DFT results

Within LDA, intermetallic Co2Ir2NiAg [Amm2, no. 38] (spins parallel) is found to have a magnetic moment of 0.65 μB per atom.
TiIrO3 [R3c] was studied in PBEsol, where its magnetic moment equals 0.17 μB per atom.
Within r²SCAN, the chromium iridium nitride Cr3IrN [Pm-3m, no. 221] is found to have a magnetic moment of 1.13 μB per atom.
Within r²SCAN, the sodium scandium titanium oxide Na2ScTiO4 [P2/m, no. 10] (+2.4% biaxial strain in the (001) plane, other dimensions held) is found to have a magnetic moment of 0.12 μB per atom.
PtSe3TeV [Cm, no. 8] (+3% biaxial strain in the (100) plane) was studied in r2SCAN+D3(BJ), where its magnetic moment equals 0.17 μB per atom.
Within PBEsol+SOC, the iron arsenide Fe3As [P63/mmc, no. 194] (spins parallel) is found to have a magnetic moment of 1.50 μB per atom.
Within r²SCAN, MnFe2Al3 [P4/mmm] (remark: doubtful: it relaxed to a cell whose proportions differ from the given one's by over 8%) is found to have a magnetic moment of 1.24 μB per atom.
BrI5Tl2V [I4mm, no. 107] (on the lattice of Cs2VI5Br) was studied in HSE06, where its magnetic moment equals 0.11 μB per atom.
Ti2FeIr2PdZnGa [I212121] (-2.4% uniaxial strain along [100]) was studied in vdW-DF2, where its magnetic moment equals 0.04 μB per atom.
Within PBEsol, Mn2AlInN [P4/mmm] (on the lattice of Mn2FeInN) is found to have a magnetic moment of 0.49 μB per atom.
Fe3GeTe2 [P63/mmc] was studied in LDA, where its magnetic moment equals 1.11 μB per atom. Measurements on it find a saturation moment per atom of 0.7391 μB (2 K, vibrating-sample magnetometry).
Within PBEsol+SOC, CuFeBi [P4/nmm] (+1.6% uniaxial strain along [001]) is found to have a magnetic moment of 0.81 μB per atom.
Within r²SCAN, GdKS2 [R-3m] is found to have a magnetic moment of 1.75 μB per atom.
ordered Hf0.5Zr0.5Fe2 [F-43m, no. 216] (+1% uniaxial strain along [001]) was studied in GAM, where its magnetic moment equals 1.21 μB per atom.
Ni [Im-3m] was studied in PBEsol, where its magnetic moment equals 0.55 μB per atom. As measured, Ni (bcc, Im-3m) has a saturation moment per atom of 0.52 μB (film under 3.5 nm thick on GaAs(001)).
Within PBEsol, KRuF6 (potassium hexafluororuthenate(V)) [R-3, no. 148] is found to have a magnetic moment of 0.38 μB per atom.